Calculated properties

r²SCAN predicts that MoSiC2 (space group P3m1) has a volume of 11.5 Å³/atom. PBEsol gives Pd₄PtFeMn₂ (space group Pmm2, No. 25) (remark: not the ground state) a volume of 14.1 Å³/atom. PET-MAD-S 1.6 (machine-learned potential) predicts that Ga2NAs (space group P3m1) (-1.2% biaxial strain in the (0001) plane) has a volume of 16.4 Å³/atom. PBEsol gives Ag2FBr (space group Amm2) (at 12 GPa) a volume of 15.8 Å³/atom. PBEsol gives In₄P₃As (space group R-3m, No. 166) (-0.8% biaxial strain in the (10-10) plane) a volume of 20.7 Å³/atom. PBE+D3(BJ) predicts that Se (space group Pm-3m, No. 221) has a volume of 21.7 Å³/atom. In experiments on Se (P21/c), the volume is 28.47 Å³/atom (173 K, diffraction). PBEsol predicts that WHf (space group Pm-3m, No. 221) (+0.8% biaxial strain in the (110) plane) has a volume of 18.0 Å³/atom. rSCAN predicts that PdPtFeCr (space group Pmm2, No. 25) has a volume of 14.2 Å³/atom. r2SCAN+D3(BJ) gives Be₄I₅Br₃ (space group P1, No. 1) (at 0.5 GPa) a volume of 30.5 Å³/atom. LDA predicts that ZnCdGe₄O₁₀ (space group Amm2, No. 38) (remark: doubtful: it relaxed to a cell whose proportions differ from the given one's by over 8%) has a volume of 10.9 Å³/atom. SevenNet-0 (machine-learned potential) gives Ta2Co12P7 (space group P-6) a volume of 11.4 Å³/atom. CHGNet 0.3.0 (machine-learned potential) gives InCdTeSe (space group P4/mmm, No. 123) a volume of 28.1 Å³/atom. PET-OMat-S (machine-learned potential) predicts that Na₃SbO₄ (space group P-43n, No. 218) (-1% biaxial strain in the (111) plane) has a volume of 15.6 Å³/atom. Experiment gives unstrained Na3SbO4 (P2/c) a volume of 12.21 Å³/atom (diffraction). r²SCAN gives LiF (space group Fm-3m, No. 225) (at 5 GPa) a volume of 7.5 Å³/atom. Experiment gives LiF (Fm-3m) at ambient pressure a volume of 8.17 Å³/atom (diffraction). PBEsol gives Pd (space group Fm-3m, No. 225) a volume of 14.6 Å³/atom. As measured, it has a volume of 14.71 Å³/atom (diffraction). PET-MAD-S 1.6 (machine-learned potential) gives Cu₃Se₂ (space group Cmm2, No. 35) (-1.2% biaxial strain in the (001) plane) a volume of 17.2 Å³/atom. When unstrained Cu3Se2 (P-421m) is measured, the volume is 17.56 Å³/atom (diffraction).